First-principles data

Sn₃Ge₂Pb (space group P3m1)
functional: WC
DOS near E_F (about ±0.2 eV): 0.209 states/eV per atom

Si₂C₃ (space group R3m), at p = 6 GPa
functional: Tersoff (force field)
remark: doubtful: it relaxed to a cell whose proportions differ from the given one's by over 8%
mean atomic volume: 10 Å^3/atom

CdI2-type GeS₂
functional: PBE+D3(BJ)
energy difference ΔE with respect to the P42/nmc phase: 51.82 meV/atom

AgInO3 (space group R3m)
functional: LDA
DOS near E_F (about ±0.2 eV): 0.287 states/eV per atom

YOCl, two-dimensional crystal
functional: PBE
valence band maximum below the vacuum level: 7.6 eV

BaTiO3 (space group Amm2), -2.4% biaxial strain in the (001) plane
functional: PBE
mean atomic volume: 13 Å^3/atom
expt.: unstrained BaTiO3 (Amm2): volume 12.87 Å³/atom (diffraction)

PbHgTe2 (space group R-3m)
functional: PBE
mean atomic volume: 32 Å^3/atom

body-centered cubic Au
functional: AM05
mean atomic volume: 17 Å^3/atom
expt.: Au (Fm-3m): volume 16.96 Å³/atom (diffraction)

TiSSe (space group P3m1)
functional: r2SCAN+rVV10
mean atomic volume: 21 Å^3/atom

ordered In₀.₅Ga₀.₅N (space group P3m1), uniaxial [1-100] strain of -4.5%
functional: PBE
softest optical mode frequency at q = 0 (negative if unstable): 100.8 cm⁻¹

Sc7AlN8 (space group C2/m)
functional: SevenNet-0 (machine-learned potential)
incompressibility: 192 GPa

SnGeSi₂O₈ (space group P1), under biaxial strain of -1.2% in the (001) plane
functional: PW91
calculated E_g: 2.7 eV

YNiBi (space group F-43m), in the unit cell of YPtBi
functional: PBE
G_Hill: 31.75 GPa
Young's modulus (Voigt–Reuss–Hill average): 77.54 GPa
elastic constant C11: 99.57 GPa
elastic constant C12: 19.71 GPa
elastic constant C44: 27.23 GPa
maximum local spin moment: 0.000 Bohr magnetons

HfZrN2Br2, sheet
functional: LDA
effective mass of electrons: 0.62 m0

vacancy-ordered double perovskite Cs2SnCl6 (space group Fm-3m)
functional: PBE
mean atomic volume: 34 Å^3/atom
expt.: volume 30.78 Å³/atom (diffraction)

Y₄GaN₅ (space group R-3m)
functional: PBE
harmonic average of the effective mass of holes over crystal directions: 0.497 m0